DFT results

Within r2SCAN+rVV10, monoclinic MnC₄N₄H₂₀Te₂ (C2/c) is found to have a volume per atom of 10 Å³/atom.
tetragonal La₃Nb₂N₆ (I4/mmm) was studied in r2SCAN, where its volume per atom equals 15 Å³/atom. Measurements on it find a volume of 15.17 Å³/atom (155 K, diffraction).
Within r2SCAN, Bi6TeO12 (R-3) is found to have a volume per atom of 16 Å³/atom.
MgCuAs (P4/nmm) was studied in r2SCAN, where its volume per atom equals 16 Å³/atom. Experiment gives it a volume of 16.31 Å³/atom (diffraction).
Within r2SCAN, Ba3Y2O5F2 (I4/mmm) is found to have a volume per atom of 18 Å³/atom.
Co3Zn5 (Cmmm) was studied in r2SCAN, where its volume per atom equals 12 Å³/atom.
UO2(OH)2 (Pbca) was studied in r2SCAN+rVV10, where its volume per atom equals 12 Å³/atom. Experimentally, it has a volume of 12.59 Å³/atom (diffraction).
Within r2SCAN, monoclinic Mg₂NbN₃ (C2/c) is found to have a volume per atom of 10 Å³/atom.
monoclinic NaCuMg₃V₃O₁₂ (C2/c) was studied in r2SCAN+U, where its volume per atom equals 12 Å³/atom.
Within r2SCAN, tetragonal LiBaN (P4₂/mmc) is found to have a volume per atom of 21 Å³/atom.
Within r2SCAN, ScHf2N3 (P-3m1) is found to have a volume per atom of 11 Å³/atom.
Mn3(AsO4)2 (P21/c) was studied in r2SCAN+U, where its volume per atom equals 13 Å³/atom. Measurements on it find a volume of 13.01 Å³/atom (293 K, diffraction).